Na2CuSbS3 (P21/c): calculated and measured properties

Band gap
- measured: 1.8 eV (monoclinic Na2CuSbS3 type, powder, diffuse reflectance spectroscopy)
- calculated, r2SCAN: 1.53 eV
- calculated, HSE06: 2.13 eV